HfZrSe₄ (space group P-3m1), -1% biaxial strain in the (0001) plane by PET-OMAD-S+D3(BJ) (machine-learned potential) (remark: without LO-TO splitting) => ω_max(Γ) 276 cm-1
MnCoPdNi (space group Pmm2) by r2SCAN meta-GGA => magnetic moment 1.70 μ_B/atom
AgAuSn₈ (space group C222) by r2SCAN meta-GGA => volume 25.6 Å^3/atom
MgCdSn₂O₆ (space group R3) by DFT (PBE) => direction-averaged hole mass m_h (harmonic mean) 2.346 m_0, G_H 56.48 GPa, E_VRH 148.3 GPa, elastic modulus C11 256.1 GPa, elastic modulus C12 119.5 GPa
LiGaSe2 (space group Cm) by DFT (PBE) => relative energy vs. I-42d ordering 102.8 meV/atom
B2 LuMg (space group Pm-3m) by DFT (PBE) => volume 25.8 Å^3/atom; vs expt.: volume 25.89 Å³/atom (diffraction)
Sn₄S₅Se₃, 2D sheet by HSE06 hybrid DFT (remark: doubtful) => ionization potential 6.63 eV
NaBeSb (space group P6₃/mmc), -1.6% biaxial strain in the (0001) plane by DFT (PBEsol) => calculated lowest direct bandgap 1.421 eV
MnAlSn (space group P4/nmm) by DFT (PBEsol) => density of states within about 0.2 eV of the Fermi energy 0.616 states/eV per atom, maximum atom-resolved spin moment 1.911 Bohr magnetons
CuVOTe (space group P4/nmm) by DFT (PBEsol) => ΔH_f -0.81 eV/atom
SbNb₂AsO₁₀ (space group Pm) by PET-OMAD-S (machine-learned potential) => G_H 47.08 GPa, E_VRH 120.9 GPa, Hill-averaged Poisson ratio 0.284, longitudinal sound velocity v_l (polycrystalline) 5.654 km s⁻¹, isotropic aggregate V_S 3.107 km s⁻¹, Debye temperature derived from elastic moduli 436.4 K
cubic BaSnO₃ by r2SCAN meta-GGA => bulk modulus 154 GPa; vs expt.: bulk modulus 146 GPa (cubic, ceramic)
Pb₂SeTe (space group P3m1) by PET-OMat-S (machine-learned potential) => volume 40.9 Å^3/atom
Ta₃PtSi₄ (space group Pm) by DFT-LDA => density of states within about 0.2 eV of the Fermi energy 0.503 states/eV per atom
SrZnSi2O6 (space group C2/c) by DFT (PBEsol) (remark: doubtful) => direction-averaged hole mass m_h (harmonic mean) 2.518 m_0
AlN, 2D sheet by DFT (PBE) => electron effective mass 0.50 m_0